DFT results

Crystal; Space group; Case; Functional; Theoretical band-gap energy [eV]; measured
(001)-oriented rock salt caesium chloride surface; Fm-3m; 3.5 Å thin film; LDA; 4.28; bulk CsCl (Pm-3m): band gap = 8.0 eV
NaLiSi₄N₆; Cm; -; rSCAN; 5.21; -
(100)-oriented Sr₄As₂O surface; I4/mmm; 4.9 Å thin film; r2SCAN; 0.95; -
(110)-oriented TiWSi₄ surface; F222; 6.1 Å thin film; PBEsol; 0.00; -
cristobalite-type AlPO4; I-4; (100) surface, 7.6 Å film; PBE; 3.68; bulk AlPO4 (phase not stated): optical gap = 8.1 eV
InAlO₃; Cm; -; HSE06@PBE; 3.61; -
AgIn; P3m1; -; PBEsol; 0.00; -
(11-20)-oriented lonsdaleite elemental silicon surface; -; 3.8 Å layer with hydrogen surface passivation; LDA; 2.92; bulk Si (4-layer polytype, P63/mmc): band gap = 1.2 eV (optical transmission)
Tl₂TiF₆; P-3m1; -; r2SCAN; 4.12; -
(10-10)-oriented LiSbTe₂ surface; P-3m1; 7.4 Å thin film; optB88-vdW; 0.93; -
beta-gallium monosulfide; -; freestanding sheet, 1-layer; PBE+D3(BJ); 2.57; GaS (beta-GaS, hexagonal layered, P63/mmc): band gap = 2.44 eV (few layers, 10.3 nm, spectroscopic imaging ellipsometry)
Ta₁₂SnGeSi₂; Fm-3; -; LDA; 0.00; -
KNaIn₂Te₄; I422; -; HSE06@PBE; 1.56; -
SrCaBr₂Cl₂; R3m; -; LDA (VWN); 4.15; -
(100)-oriented AuTlSe₂ surface; I-4m2; 3.7 Å thin film; LDA; 0.00; -
Hf3ZrS4Se4; P3m1; sheet, 2 layers; PBE+D3(BJ); 0.59; -